Simulation summary

## tetragonal LaLuAl<sub>2</sub>O<sub>6</sub> in No. 123, under 6 GPa pressure
hybrid DFT (HSE06) results
calculated lowest direct bandgap: 5.250 eV
harmonic mean of the directional hole effective masses: 0.803 m0

## triclinic In<sub>4</sub>Bi<sub>2</sub>Se<sub>9</sub> in No. 2
B1WC results
calculated lowest direct bandgap: 1.788 eV

## tetragonal Hf<sub>3</sub>ZrO<sub>8</sub> in No. 115, lattice fixed to that of Hf<sub>3</sub>TiO<sub>8</sub>
hybrid DFT (HSE06) results
calculated lowest direct bandgap: 6.187 eV

## tetragonal CuPS<sub>3</sub> in No. 136, under 1 GPa pressure
DFT (r2SCAN) results
calculated lowest direct bandgap: 1.511 eV
experiment: CuPS3 (P42/mnm) at ambient pressure: band gap = 2.2 eV (298 K, UV-vis diffuse reflectance)

## tetragonal PbHg<sub>3</sub>Te<sub>4</sub> in No. 121
hybrid DFT (HSE06) results
calculated lowest direct bandgap: 1.449 eV
harmonic mean of the directional hole effective masses: 0.691 m0

## Bi2TeO6 in Cmce
r2SCAN50 results
calculated lowest direct bandgap: 5.766 eV

## orthorhombic Mg<sub>3</sub>Be<sub>2</sub>Se<sub>4</sub>Te in No. 44
HISS+SOC results
calculated lowest direct bandgap: 2.640 eV

## triclinic C<sub>14</sub>H<sub>12</sub>N<sub>2</sub>S<sub>4</sub> in No. 2, under 8 GPa pressure
HSE06+D3(BJ) results
calculated lowest direct bandgap: 1.256 eV

## tetragonal SnGe<sub>2</sub>SiSe<sub>8</sub> in No. 81, -1% (100) biaxial strain
DFT (PBEsol) results
calculated lowest direct bandgap: 1.350 eV

## RbBrI6 in R-3m
hybrid DFT (HSE06) results
remark: doubtful: the step to a band edge, which was taken from another method's bands, may not hold here
calculated lowest direct bandgap: 1.770 eV

## rhombohedral Al<sub>4</sub>B<sub>3</sub>P<sub>3</sub>As<sub>4</sub> in No. 160, uniaxial strain ∥ [0001]: +1.5%
r2SCAN0 results
calculated lowest direct bandgap: 2.234 eV

## triclinic C<sub>4</sub>H<sub>6</sub>N<sub>4</sub>O<sub>3</sub>S<sub>2</sub> in No. 2, -1% (100) biaxial strain
HSE06+D3(BJ) results
calculated lowest direct bandgap: 4.502 eV

## La2PbI2 in R-3m, -1% biaxial strain in the (001) plane
DFT (LDA) results
calculated lowest direct bandgap: 0.359 eV

## rhombohedral MgCd<sub>4</sub>S<sub>4</sub>Te in No. 160, uniaxial strain ∥ [0001]: +2.4%
hybrid DFT (HSE06) results
calculated lowest direct bandgap: 0.675 eV
energy relative to the unstrained structure: 3.244 meV atom⁻¹
uniaxial stress (tension positive): 1.650 GPa

## tetragonal MgAu<sub>2</sub>SnS<sub>4</sub> in No. 121
hybrid DFT (HSE06) results
calculated lowest direct bandgap: 0.598 eV
harmonic mean of the directional hole effective masses: 0.269 m0

## trigonal Mg<sub>3</sub>Cd<sub>3</sub>Se<sub>5</sub>Te in No. 156
HLE16 results
calculated lowest direct bandgap: 1.679 eV

## monoclinic Sn<sub>3</sub>PbO<sub>8</sub> in No. 6, -2% (001) biaxial strain
CAM-B3LYP results
calculated lowest direct bandgap: 5.009 eV
median optical transition energy: 12.84 eV

## orthorhombic BaSnZr<sub>2</sub>O<sub>6</sub> in No. 38
WC results
calculated lowest direct bandgap: 3.362 eV

## monoclinic RbUO<sub>3</sub>Cl in No. 11, +3% strain along the [100] axis, no transverse cell relaxation
SOGGA11-X results
calculated lowest direct bandgap: 6.241 eV

## monoclinic Sr<sub>2</sub>LaTaO<sub>6</sub> in No. 12
hybrid DFT (HSE06) results
calculated lowest direct bandgap: 5.434 eV

## cubic K2SiF6 in Fm-3m
PBE0@PBE results
calculated lowest direct bandgap: 10.59 eV
experiment: optical gap = 9.6 eV (powder, 7.3 K, exciton peak in synchrotron VUV luminescence excitation spectrum)

## triclinic C<sub>10</sub>H<sub>15</sub>N<sub>3</sub>S<sub>8</sub> in No. 1
r2SCAN+D3(BJ) results
calculated lowest direct bandgap: 1.799 eV

## trigonal Mg<sub>3</sub>Nb<sub>6</sub>O<sub>11</sub> in No. 164, +1.5% (10-10) biaxial strain
SG4 results
remark: doubtful: the gap is so narrow that the bands may be crossed or inverted
calculated lowest direct bandgap: 0.647 eV

## Xe in P63/mmc
HSE06+D3 results
calculated lowest direct bandgap: 7.382 eV
energy relative to the face-centred cubic (fcc) structure: 0.03 meV atom⁻¹
experiment: Xe (Fm-3m): band gap = 9.33 eV (limit of the j=3/2 exciton series)